Calculated properties

PET-MAD-S 1.6 (machine-learned potential) run on K2S (space group Fm-3m) finished: V/N = 33.6 Å3/atom [experiment: volume = 33.65 Å³/atom (diffraction)]
PBEsol run on rhombohedral Au₅Ag (space group R32, rhombohedral) finished: ρ0 × λ (∥ c) = 9.465 10⁻¹⁶ Ω m²
PBEsol run on rhombohedral TaTiC₂ (space group R3m, rhombohedral) finished: average DOS within approximately ±0.2 eV of the Fermi level = 0.350 states/eV per atom, mean Fermi velocity ⟨vF⟩ = 5.013 10⁵ m/s, direction-averaged Drude plasma frequency = 4.401 eV, ab-plane unscreened plasma frequency = 4.290 eV, Drude ħω_p (c-axis component) = 4.616 eV, product of resistivity and electron mean free path, averaged over directions = 13.60 10⁻¹⁶ Ω m²
HSE06@PBE run on antifluorite Rb₂Se (space group Fm3̄m, cubic) finished: theoretical lowest direct bandgap = 2.951 eV
PBEsol run on rock-salt BaSe (space group Fm3̄m, cubic) finished: theoretical lowest direct bandgap = 2.025 eV [experiment: smallest direct gap = 3.66 eV (NaCl type, single crystal, 2 K, direct gap at X point)]
PBE run on Ta (space group Im-3m), +1% biaxial strain in the (001) plane finished: average DOS within approximately ±0.2 eV of the Fermi level = 1.369 states/eV per atom, mean Fermi velocity ⟨vF⟩ = 5.785 10⁵ m/s, direction-averaged Drude plasma frequency = 8.613 eV, ab-plane unscreened plasma frequency = 8.523 eV, Drude ħω_p (c-axis component) = 8.790 eV, product of resistivity and electron mean free path, averaged over directions = 4.343 10⁻¹⁶ Ω m² [experiment: unstrained Ta (Im-3m): plasma energy = 7.2 eV (295 K, Drude fit), plasma energy = 6.2 eV]
LDA run on trigonal MgZnSe₂ (space group P3m1, trigonal) finished: harmonic mean of the directional hole effective masses = 0.335 mₑ, shear modulus (VRH average) = 20.48 GPa, polycrystalline Young's modulus (Hill) = 55.13 GPa, C11 = 89.02 GPa, C12 = 47.06 GPa
PBEsol run on tetragonal TiNbC₂ (space group P4/mmm, tetragonal) finished: V/N = 10.5 Å3/atom
PBEsol run on zinc-blende CdS (space group F4̄3m, cubic), (111) in-plane biaxial strain of -1.5% finished: average electron effective mass = 0.11 mₑ [experiment: unstrained CdS (P63mc): electron mass = 0.21 m_e (average weighted mass)]
r²SCAN run on cubic HgZnAs (space group F4̄3m, cubic) finished: average DOS within approximately ±0.2 eV of the Fermi level = 0.544 states/eV per atom, mean Fermi velocity ⟨vF⟩ = 7.388 10⁵ m/s
PBEsol run on TiMoN (space group R3m) finished: enthalpy of formation = -0.91 eV/atom
optB88-vdW run on hexagonal close-packed Re, pressurized to 10 GPa finished: average DOS within approximately ±0.2 eV of the Fermi level = 0.798 states/eV per atom
PBEsol run on rhombohedral AlBN₂ (space group R3m, rhombohedral) finished: average electron effective mass = 0.40 mₑ
PBEsol run on wurtzite GaN (space group P63mc) finished: lowest zone-center optical phonon frequency (negative if imaginary) = 136.1 1/cm, Tr(κL)/3 at room temperature = 227.9 W m⁻¹ K⁻¹, basal-plane (⊥ c) lattice thermal conductivity at room temperature = 227.0 W m⁻¹ K⁻¹, directionally averaged lattice thermal conductivity at room temperature without isotope scattering = 308.9 W m⁻¹ K⁻¹ [experiment: thermal conductivity = 210 W/(m K) (hexagonal), thermal conductivity = 2 W/(cm K), or 200 W/(m K) (single crystal, 1e+18 carriers per cm³, in the basal plane, 298 K, n-type, laser flash)]
r²SCAN run on AlB2-type ZrB₂ finished: V/N = 10.3 Å3/atom [experiment: volume = 10.18 Å³/atom (diffraction)]
PBEsol run on TiTaCu2 (space group P-6m2) finished: average DOS within approximately ±0.2 eV of the Fermi level = 0.995 states/eV per atom, direction-averaged Drude plasma frequency = 4.533 eV, ab-plane unscreened plasma frequency = 4.388 eV, Drude ħω_p (c-axis component) = 4.810 eV, product of resistivity and electron mean free path, averaged over directions = 9.642 10⁻¹⁶ Ω m², resistivity–mean free path product in the basal plane = 10.00 10⁻¹⁶ Ω m²